GaIn2As3 (space group Cmcm), at 2 GPa by PBEsol => a-axis lattice constant 4.253 angstrom, lattice parameter b 24.65 angstrom, cell parameter along the c axis 5.606 angstrom, density ρ 5.923 g cm⁻³, mean distance to the closest neighbouring atom 2.558 angstrom, shortest In–neighbor distance in the first coordination shell 2.654 angstrom
GeSb2Te4 (space group R-3m), +2% uniaxial strain along [1-100] by PBEsol => a-axis lattice constant 4.301 angstrom, cell parameter along the c axis 38.56 angstrom, density ρ 6.766 g cm⁻³, mean distance to the closest neighbouring atom 2.968 angstrom, shortest Te–neighbor distance in the first coordination shell 2.935 angstrom, longest center-to-vertex distance in the Te coordination polyhedron 3.251 angstrom; vs experiment: unstrained GeSb2Te4 (R-3m): a = 4.25, c = 41 Å (selected-area electron diffraction); unstrained GeSb2Te4 (stable, layered, R-3m): density 6.467 g/cm³ (calculated from lattice parameters)
Pd3P2S8 (space group P-3m1) by PBE+D3(BJ) => a-axis lattice constant 6.790 angstrom, cell parameter along the c axis 7.257 angstrom, density ρ 3.654 g cm⁻³, mean distance to the closest neighbouring atom 2.111 angstrom, shortest P–neighbor distance in the first coordination shell 1.915 angstrom, longest center-to-vertex distance in the P coordination polyhedron 2.125 angstrom; vs experiment: a = 6.836, c = 7.239 Å (diffraction)
PbSiGe2 (space group P3m1), -0.75% biaxial strain in the (0001) plane by PBE => a-axis lattice constant 4.167 angstrom, cell parameter along the c axis 7.119 angstrom, density ρ 5.902 g cm⁻³, mean distance to the closest neighbouring atom 2.510 angstrom, shortest Pb–neighbor distance in the first coordination shell 2.682 angstrom, longest center-to-vertex distance in the Pb coordination polyhedron 2.786 angstrom
ordered Ba0.5Sr0.5ZrO3 (space group I-42m) by PBEsol => a-axis lattice constant 5.814 angstrom, cell parameter along the c axis 8.377 angstrom, density ρ 5.903 g cm⁻³, mean distance to the closest neighbouring atom 2.211 angstrom, minimum distance from Zr to any other atom 2.094 angstrom
Co3NiSi8 (space group C2/m), +0.5% biaxial strain in the (001) plane by PBEsol => a-axis lattice constant 12.54 angstrom, lattice parameter b 3.783 angstrom, cell parameter along the c axis 6.492 angstrom, density ρ 5.043 g cm⁻³, mean distance to the closest neighbouring atom 2.298 angstrom, shortest Si–neighbor distance in the first coordination shell 2.288 angstrom
β-Sn3N4 (space group P63/m), +2% uniaxial strain along [0001] by PBEsol => a-axis lattice constant 8.781 angstrom, cell parameter along the c axis 3.504 angstrom, density ρ 5.850 g cm⁻³, mean distance to the closest neighbouring atom 2.035 angstrom, shortest Sn–neighbor distance in the first coordination shell 2.024 angstrom, longest center-to-vertex distance in the Sn coordination polyhedron 2.064 angstrom; vs experiment: unstrained Sn3N4 (γ, spinel, Fd-3m): density 7.42 g/cm³
MgCd2Se2Te (space group P3m1) by PBE => a-axis lattice constant 4.454 angstrom, cell parameter along the c axis 10.88 angstrom, density ρ 4.750 g cm⁻³, mean distance to the closest neighbouring atom 2.670 angstrom